First-principles data

1. tetragonal CrW<sub>3</sub>Cu<sub>4</sub>Al<sub>4</sub> [I4mm, #107]: HSE06 hybrid DFT calculated energy gap 0.00 eV
2. rhombohedral K<sub>2</sub>BaMo<sub>2</sub>O<sub>8</sub> [R-3m, #166]: r2SCAN meta-GGA formation enthalpy -2.51 eV per atom
3. orthorhombic ordered In<sub>1.5</sub>Al<sub>0.5</sub>AsBi [Fmm2, #42]: DFT (PBEsol) cell volume per atom 31.3 Å³ per atom
4. orthorhombic BaCa<sub>2</sub>F<sub>6</sub> [Immm, #71]: OFR2 (remark: doubtful) hole effective mass (harmonic mean over directions) 3.345 m_e
5. tetragonal Ca<sub>2</sub>ZnWO<sub>6</sub> [I4/m, #87]: HLE16 (remark: doubtful) m<sub>e</sub>* 2.61 m_e
6. cubic Ca<sub>4</sub>Pt [Pm-3m, #221]: HISS cell volume per atom 37.4 Å³ per atom
7. monoclinic ordered Cd<sub>0.25</sub>Hg<sub>0.75</sub>O [Pm, #6], (010) biaxial strain, ε = -1%: HSE06+D3(BJ) cell volume per atom 15.1 Å³ per atom
8. InGa3As2Sb2 [Amm2], at 4 GPa: r2SCAN+D4 (remark: doubtful: the gap is so narrow that the bands may be crossed or inverted) calculated energy gap 0.08 eV
9. Ir3Li [P4/mmm]: DFT (PBEsol) electron-phonon resistivity at 300 K 9.6 μΩ-cm
10. trigonal Pb<sub>5</sub>SnS<sub>4</sub>Se<sub>2</sub> [P-3m1, #164]: HSE06 hybrid DFT calculated min. direct gap 0.638 eV
11. orthorhombic YAl<sub>2</sub>GaN<sub>4</sub> [Pmm2, #25]: r2SCAN+rVV10 calculated energy gap 2.24 eV
12. Sn3MnO [Pm-3m]: r2SCAN meta-GGA mass per unit volume 6.752 g/cm³, average nearest-neighbor distance 2.554 angstrom, unit-cell edge length a 4.718 angstrom, average nearest-neighbor distance at the 2-coordinate Sn site 2.359 angstrom
13. orthorhombic WCo [Pmma, #51]: r2SCAN meta-GGA mass per unit volume 15.73 g/cm³, average nearest-neighbor distance 2.574 angstrom, unit-cell edge length a 4.263 angstrom, cell length b 2.641 angstrom, length of lattice vector c 4.552 angstrom, average nearest-neighbor distance at the 12-coordinate W site 2.635 angstrom
14. trigonal ordered W<sub>0.5</sub>Mo<sub>0.5</sub>SiC<sub>2</sub> [P3m1, #156]: OFR2 density of electronic states g(E) within roughly 0.2 eV on either side of the Fermi level 0.390 states/eV per atom
15. Zr2AuAg [P4/mmm], on the lattice of Zr2AuZn: vdW-DF3-opt2 density of electronic states g(E) within roughly 0.2 eV on either side of the Fermi level 1.057 states/eV per atom, average Fermi velocity 4.368 10⁵ m/s
16. HfSnO4 [Cmmm], at 9 GPa: r2SCAN meta-GGA (remark: without LO-TO splitting) ω<sub>max</sub>(Γ) 832 cm⁻¹
17. orthorhombic CoAu<sub>2</sub>CuSn<sub>2</sub> [Immm, #71]: DFT (PBEsol) (remark: not the ground state; without LO-TO splitting) ω<sub>max</sub>(Γ) 199 cm⁻¹
18. rhombohedral ordered Sr<sub>0.5</sub>Ca<sub>0.5</sub>O [R-3m, #166]: r2SCAN meta-GGA formation enthalpy -3.10 eV per atom
19. wurtzite GaN [P6<sub>3</sub>mc, #186], (10-10) biaxial strain, ε = +2%: TM calculated min. direct gap 1.559 eV; vs measured: unstrained GaN (wurtzite, P63mc): band gap = 3.4 eV (optical)
20. trigonal InB<sub>2</sub>N<sub>3</sub> [P3m1, #156]: SevenNet-l3i5 (machine-learned potential) elastic stiffness c44 55.18 GPa, Poisson's ratio (Voigt–Reuss–Hill average) 0.338, polycrystalline longitudinal sound velocity 7.232 km s⁻¹, polycrystalline transverse sound velocity 3.578 km s⁻¹, Debye temperature from elastic constants 576.5 K
21. tetragonal NbV<sub>2</sub>In [P4/mmm, #123]: r2SCAN+rVV10 calculated energy gap 0.00 eV
22. cubic MgY<sub>3</sub>N [Pm-3m, #221]: OFR2 formation enthalpy -0.84 eV per atom
23. NaCl-type SrO: N12 calculated energy gap 3.37 eV; vs measured: band gap = 5.8 eV
24. rhombohedral CdZn<sub>5</sub>Te<sub>6</sub> [R3m, #160]: PET-OMat-S+D3(BJ) (machine-learned potential) minimum optical phonon frequency ω<sub>min</sub> at the Γ point (imaginary modes negative) 21.67 cm⁻¹, mean phonon thermal conductivity κ<sub>ph</sub> at a temperature of 300 K 4.547 W m⁻¹ K⁻¹, κ<sub>L</sub> perpendicular to c at room temperature 5.141 W m⁻¹ K⁻¹, κ<sub>L</sub> along the c axis at room temperature 3.358 W m⁻¹ K⁻¹, κ<sub>l</sub>,avg (300 K, no isotope scattering) 4.648 W m⁻¹ K⁻¹
25. trigonal BaIrRhO<sub>6</sub> [P312, #149], +0.5% uniaxial deformation along [0001]: r2SCAN meta-GGA cell volume per atom 15.0 Å³ per atom
26. orthorhombic Ba<sub>3</sub>SnS<sub>4</sub> [Pmm2, #25], external pressure of 8 GPa: DFT (PBEsol) (remark: without LO-TO splitting) ω<sub>max</sub>(Γ) 290 cm⁻¹
27. tetragonal MgCuZnCdSe<sub>4</sub> [I-4, #82], external pressure of 6 GPa: r2SCAN+D4 calculated energy gap 0.00 eV
28. monoclinic ordered Cd<sub>0.5</sub>Hg<sub>0.5</sub>Se<sub>0.25</sub>S<sub>0.5</sub>Te<sub>0.25</sub> [Pm, #6], +1% uniaxial deformation along [010]: DFT (PBEsol) (remark: without LO-TO splitting) ω<sub>max</sub>(Γ) 261 cm⁻¹
29. orthorhombic LaLuCo<sub>2</sub>Si<sub>2</sub> [Imma, #74], -1.2% uniaxial deformation along [100]: DFT (PBEsol) cell volume per atom 17.7 Å³ per atom
30. cubic Ca<sub>3</sub>PBr<sub>3</sub> [Pm-3m, #221], -1.5% uniaxial deformation along [001]: WC cell volume per atom 27.7 Å³ per atom
31. Zr3W2 [I4/mmm]: r2SCAN-L formation enthalpy 0.21 eV per atom
32. LaGe2NbO8 [I-4]: DFT-LDA calculated min. direct gap 2.751 eV